Computed values

At the Boltzmann equation in PET-MAD, on a structure that the potential relaxed and DFT didn't level, lithium calcium aluminum fluoride (space group P-31c) (temperature: 300) shows a coherence fraction κC/κL at 300 K (MLIP, BTE) of 12.66 %, a relative weight of the four-phonon channel in the scattering of phonons that carry heat, from MLIP-based Boltzmann transport at 300 K of 6.6 %, a phonon MFP at 50% of cumulative κL at 300 K from the Boltzmann transport equation with an MLIP of 19.4 nm, an a-axis lattice thermal conductivity at 300 K (BTE, machine-learned potential) of 4.51 W/m-K, a κph,b (300 K, MLIP + BTE) of 4.51 W/m-K and a lattice thermal conductivity along [001] at 300 K obtained by solving the BTE with MLIP force constants of 4.77 W/m-K. Experiment gives it a thermal conductivity of 5.5 W/(m K) (single crystal) and a thermal conductivity of 5.1 W/(m K) (single crystal, along c). At the Boltzmann equation in PET-OMAD, on a structure that the potential relaxed and DFT didn't level, orthorhombic germanium selenide (temperature: 300) shows a coherence fraction κC/κL at 300 K (MLIP, BTE) of 6.00 %, a relative weight of the four-phonon channel in the scattering of phonons that carry heat, from MLIP-based Boltzmann transport at 300 K of 15.0 %, a phonon MFP at 50% of cumulative κL at 300 K from the Boltzmann transport equation with an MLIP of 9.5 nm, an a-axis lattice thermal conductivity at 300 K (BTE, machine-learned potential) of 0.86 W/m-K, a κph,b (300 K, MLIP + BTE) of 3.99 W/m-K and a lattice thermal conductivity along [001] at 300 K obtained by solving the BTE with MLIP force constants of 1.94 W/m-K. In the lab, it shows a thermal conductivity of 2.2 W/(m K) (polycrystal, 300 K) and a thermal conductivity of 1.57 W/(m K) (polycrystal, 94% dense, 300 K, laser flash). According to Boltzmann equation in PET-OMat, on a structure that the potential relaxed and DFT didn't, half-Heusler PtTiGe (temperature: 300) has a coherence fraction κC/κL at 300 K (MLIP, BTE) of 1.03 %, a relative weight of the four-phonon channel in the scattering of phonons that carry heat, from MLIP-based Boltzmann transport at 300 K of 3.6 %, a phonon MFP at 50% of cumulative κL at 300 K from the Boltzmann transport equation with an MLIP of 130.8 nm, an a-axis lattice thermal conductivity at 300 K (BTE, machine-learned potential) of 21.45 W/m-K, a κph,b (300 K, MLIP + BTE) of 21.45 W/m-K and a lattice thermal conductivity along [001] at 300 K obtained by solving the BTE with MLIP force constants of 21.45 W/m-K. According to Boltzmann equation in PET-OMat, on a structure that the potential relaxed and DFT didn't, Ca2Mn3O8 (space group C2/m) (temperature: 300) has a coherence fraction κC/κL at 300 K (MLIP, BTE) of 2.40 %, a relative weight of the four-phonon channel in the scattering of phonons that carry heat, from MLIP-based Boltzmann transport at 300 K of 3.1 %, a phonon MFP at 50% of cumulative κL at 300 K from the Boltzmann transport equation with an MLIP of 46.7 nm, an a-axis lattice thermal conductivity at 300 K (BTE, machine-learned potential) of 9.39 W/m-K, a κph,b (300 K, MLIP + BTE) of 15.00 W/m-K and a lattice thermal conductivity along [001] at 300 K obtained by solving the BTE with MLIP force constants of 15.96 W/m-K. At the Boltzmann equation in PET-MAD, on a structure that the potential relaxed and DFT didn't level, ordered Sr0.75Ca0.25O (space group Cmmm) (temperature: 300) shows a coherence fraction κC/κL at 300 K (MLIP, BTE) of 5.46 %, a relative weight of the four-phonon channel in the scattering of phonons that carry heat, from MLIP-based Boltzmann transport at 300 K of 8.7 %, a phonon MFP at 50% of cumulative κL at 300 K from the Boltzmann transport equation with an MLIP of 34.5 nm, an a-axis lattice thermal conductivity at 300 K (BTE, machine-learned potential) of 6.54 W/m-K, a κph,b (300 K, MLIP + BTE) of 6.72 W/m-K and a lattice thermal conductivity along [001] at 300 K obtained by solving the BTE with MLIP force constants of 6.62 W/m-K. According to Boltzmann equation in PET-OMat, on a structure that the potential relaxed and DFT didn't, GaHo3O6 (space group R-3) (temperature: 300) has a coherence fraction κC/κL at 300 K (MLIP, BTE) of 7.75 %, a relative weight of the four-phonon channel in the scattering of phonons that carry heat, from MLIP-based Boltzmann transport at 300 K of 3.3 %, a phonon MFP at 50% of cumulative κL at 300 K from the Boltzmann transport equation with an MLIP of 67.3 nm, an a-axis lattice thermal conductivity at 300 K (BTE, machine-learned potential) of 7.14 W/m-K, a κph,b (300 K, MLIP + BTE) of 7.14 W/m-K and a lattice thermal conductivity along [001] at 300 K obtained by solving the BTE with MLIP force constants of 6.29 W/m-K. At the Boltzmann equation in PET-MAD, on a structure that the potential relaxed and DFT didn't level, TiOS (space group P2_13) (temperature: 300) shows a coherence fraction κC/κL at 300 K (MLIP, BTE) of 4.74 %, a relative weight of the four-phonon channel in the scattering of phonons that carry heat, from MLIP-based Boltzmann transport at 300 K of 2.9 %, a phonon MFP at 50% of cumulative κL at 300 K from the Boltzmann transport equation with an MLIP of 16.8 nm, an a-axis lattice thermal conductivity at 300 K (BTE, machine-learned potential) of 6.59 W/m-K, a κph,b (300 K, MLIP + BTE) of 6.59 W/m-K and a lattice thermal conductivity along [001] at 300 K obtained by solving the BTE with MLIP force constants of 6.59 W/m-K. According to Boltzmann equation in PET-MAD, on a structure that the potential relaxed and DFT didn't, SnMg2SiN4 (space group I-42m) (temperature: 300) has a coherence fraction κC/κL at 300 K (MLIP, BTE) of 0.41 %, a relative weight of the four-phonon channel in the scattering of phonons that carry heat, from MLIP-based Boltzmann transport at 300 K of 1.8 %, a phonon MFP at 50% of cumulative κL at 300 K from the Boltzmann transport equation with an MLIP of 243.2 nm, an a-axis lattice thermal conductivity at 300 K (BTE, machine-learned potential) of 53.59 W/m-K, a κph,b (300 K, MLIP + BTE) of 53.59 W/m-K and a lattice thermal conductivity along [001] at 300 K obtained by solving the BTE with MLIP force constants of 42.29 W/m-K. According to Boltzmann equation in PET-MAD, on a structure that the potential relaxed and DFT didn't, Sc3LaB4O12 (space group R32) (temperature: 300) has a coherence fraction κC/κL at 300 K (MLIP, BTE) of 28.98 %, a relative weight of the four-phonon channel in the scattering of phonons that carry heat, from MLIP-based Boltzmann transport at 300 K of 17.5 %, a phonon MFP at 50% of cumulative κL at 300 K from the Boltzmann transport equation with an MLIP of 5.0 nm, an a-axis lattice thermal conductivity at 300 K (BTE, machine-learned potential) of 2.32 W/m-K, a κph,b (300 K, MLIP + BTE) of 2.32 W/m-K and a lattice thermal conductivity along [001] at 300 K obtained by solving the BTE with MLIP force constants of 2.67 W/m-K. As measured, Sc3LaB4O12 (monoclinic, C2/c) has a thermal conductivity of 3.2 W/(m K) (single crystal, 300 K, undoped). At the Boltzmann equation in PET-MAD, on a structure that the potential relaxed and DFT didn't level, Mg2B2O5 (space group P-1) (temperature: 300) shows a coherence fraction κC/κL at 300 K (MLIP, BTE) of 6.46 %, a relative weight of the four-phonon channel in the scattering of phonons that carry heat, from MLIP-based Boltzmann transport at 300 K of 9.0 %, a phonon MFP at 50% of cumulative κL at 300 K from the Boltzmann transport equation with an MLIP of 20.7 nm, an a-axis lattice thermal conductivity at 300 K (BTE, machine-learned potential) of 9.81 W/m-K, a κph,b (300 K, MLIP + BTE) of 7.92 W/m-K and a lattice thermal conductivity along [001] at 300 K obtained by solving the BTE with MLIP force constants of 7.36 W/m-K. According to Boltzmann equation in PET-MAD, on a structure that the potential relaxed and DFT didn't, InAsO3 (space group Pnma) (temperature: 300) has a coherence fraction κC/κL at 300 K (MLIP, BTE) of 4.09 %, a relative weight of the four-phonon channel in the scattering of phonons that carry heat, from MLIP-based Boltzmann transport at 300 K of 2.9 %, a phonon MFP at 50% of cumulative κL at 300 K from the Boltzmann transport equation with an MLIP of 38.4 nm, an a-axis lattice thermal conductivity at 300 K (BTE, machine-learned potential) of 7.91 W/m-K, a κph,b (300 K, MLIP + BTE) of 9.59 W/m-K and a lattice thermal conductivity along [001] at 300 K obtained by solving the BTE with MLIP force constants of 9.82 W/m-K. According to Boltzmann equation in PET-MAD, on a structure that the potential relaxed and DFT didn't, cadmium thiogallate (space group I-4) (temperature: 300) has a coherence fraction κC/κL at 300 K (MLIP, BTE) of 0.85 %, a relative weight of the four-phonon channel in the scattering of phonons that carry heat, from MLIP-based Boltzmann transport at 300 K of 10.1 %, a phonon MFP at 50% of cumulative κL at 300 K from the Boltzmann transport equation with an MLIP of 126.9 nm, an a-axis lattice thermal conductivity at 300 K (BTE, machine-learned potential) of 7.28 W/m-K, a κph,b (300 K, MLIP + BTE) of 7.28 W/m-K and a lattice thermal conductivity along [001] at 300 K obtained by solving the BTE with MLIP force constants of 7.37 W/m-K. At the Boltzmann equation in PET-MAD, on a structure that the potential relaxed and DFT didn't level, In3AgSb2Te2 (space group P-4m2) (temperature: 300) shows a coherence fraction κC/κL at 300 K (MLIP, BTE) of 3.09 %, a relative weight of the four-phonon channel in the scattering of phonons that carry heat, from MLIP-based Boltzmann transport at 300 K of 23.3 %, a phonon MFP at 50% of cumulative κL at 300 K from the Boltzmann transport equation with an MLIP of 49.5 nm, an a-axis lattice thermal conductivity at 300 K (BTE, machine-learned potential) of 2.86 W/m-K, a κph,b (300 K, MLIP + BTE) of 2.86 W/m-K and a lattice thermal conductivity along [001] at 300 K obtained by solving the BTE with MLIP force constants of 1.97 W/m-K. At the Boltzmann equation in PET-MAD, on a structure that the potential relaxed and DFT didn't level, icosahedral boron arsenide (B6As) (temperature: 300) shows a coherence fraction κC/κL at 300 K (MLIP, BTE) of 0.00 %, a relative weight of the four-phonon channel in the scattering of phonons that carry heat, from MLIP-based Boltzmann transport at 300 K of 2.0 %, a phonon MFP at 50% of cumulative κL at 300 K from the Boltzmann transport equation with an MLIP of 380.4 nm, an a-axis lattice thermal conductivity at 300 K (BTE, machine-learned potential) of 118.98 W/m-K, a κph,b (300 K, MLIP + BTE) of 118.98 W/m-K and a lattice thermal conductivity along [001] at 300 K obtained by solving the BTE with MLIP force constants of 103.68 W/m-K. In experiments on it, the thermal conductivity is 1.2 W/(cm K), or 120 W/(m K) (rhombohedral) and the thermal conductivity is 1.2 W/(cm K) (boron carbide type, rhombohedral, 300 K, crystal orientation not reported). At the Boltzmann equation in PET-MAD, on a structure that the potential relaxed and DFT didn't level, Ca2PF (space group Pmmn) (temperature: 300, grain: 20) shows a coherence fraction κC/κL at 300 K (MLIP, BTE) of 5.29 %, a relative weight of the four-phonon channel in the scattering of phonons that carry heat, from MLIP-based Boltzmann transport at 300 K of 11.2 %, a phonon MFP at 50% of cumulative κL at 300 K from the Boltzmann transport equation with an MLIP of 14.5 nm, an a-axis lattice thermal conductivity at 300 K (BTE, machine-learned potential) of 5.45 W/m-K, a κph,b (300 K, MLIP + BTE) of 6.67 W/m-K and a lattice thermal conductivity along [001] at 300 K obtained by solving the BTE with MLIP force constants of 4.75 W/m-K. At the Boltzmann equation in PET-MAD, on a structure that the potential relaxed and DFT didn't level, GaSiO3 (space group P-31m) (temperature: 300) shows a coherence fraction κC/κL at 300 K (MLIP, BTE) of 1.52 %, a relative weight of the four-phonon channel in the scattering of phonons that carry heat, from MLIP-based Boltzmann transport at 300 K of 2.1 %, a phonon MFP at 50% of cumulative κL at 300 K from the Boltzmann transport equation with an MLIP of 213.0 nm, an a-axis lattice thermal conductivity at 300 K (BTE, machine-learned potential) of 41.33 W/m-K, a κph,b (300 K, MLIP + BTE) of 41.33 W/m-K and a lattice thermal conductivity along [001] at 300 K obtained by solving the BTE with MLIP force constants of 24.47 W/m-K.